DFT results

Crystal, Symmetry, Case, Theory, Remark, Result, expt.
cubic tin dioxide, Pa3̄, under +2.25% shear between [110] and [001], DFT-PBEsol, without LO-TO splitting, highest optical phonon frequency at Γ 632 cm-1, "unstrained SnO2 (rutile, P42/mnm): highest zone-centre phonon = 779.2 cm⁻¹ (powder, Raman)"
MgTi5, P-6m2, -, PET-MAD-S 1.6 (machine-learned potential), -, enthalpy of formation 0.06 eV atom⁻¹, -
AgIrLa₂, P2₁/m, -, DFT-HSE06, -, cell volume per atom 27.1 Å³/atom, -
PdCaP, P6₃/mmc, -, DFT-PBEsol, -, cell volume per atom 19.4 Å³/atom, -
Ag₃Zn, Pmmm, -, HISS, -, "near-Fermi-level density of states (DOS, window half-width ≈ 0.2 eV) 0.204 states/eV per atom; avg. Fermi velocity vF 13.63 10⁵ m/s", -
Al₃BP₄, Amm2, -, AFQMC, -, energy of cohesion 4.345 eV atom⁻¹, -
Sn₂CdBeSb₃As, Cm, -, DFT-PBEsol, -, bulk modulus B0 51 GPa, -
Ga₂LiNaTe₄, I4̄, -, DFT-HSE06, without LO-TO splitting, highest optical phonon frequency at Γ 250 cm-1, -
Al₂GaBAs₄, Amm2, -, DFT-PBEsol, -, "speed of sound (longitudinal, polycrystalline) 5.719 km s⁻¹; transverse elastic wave velocity in the polycrystal 3.311 km s⁻¹; Debye characteristic temperature from elastic data 400.3 K", -
L12 Pd₃Fe, -, +4.5% biaxial strain parallel to (110), MEAM (force field), without LO-TO splitting, highest optical phonon frequency at Γ 210 cm-1, -
In₂Si₂S₃O₃, P1, -, SevenNet-0 (machine-learned potential), -, bulk modulus B0 47 GPa, -
ε-indium monoselenide, -, -, r²SCAN+D4, -, cell volume per atom 29.8 Å³/atom, -
AuSr₂Sb, P4/mmm, -, DFT (LDA), -, enthalpy of formation -0.88 eV atom⁻¹, -
Si3Ge, Fm-3m, -, HSE03, -, calculated Eg 0.00 eV, -
MoZr₃Si₂, Cmmm, -, DFT-r2SCAN, -, enthalpy of formation -0.53 eV atom⁻¹, -
RbKH₂F₄, I422, under 4 GPa, DFT-r2SCAN, without LO-TO splitting, highest optical phonon frequency at Γ 1458 cm-1, -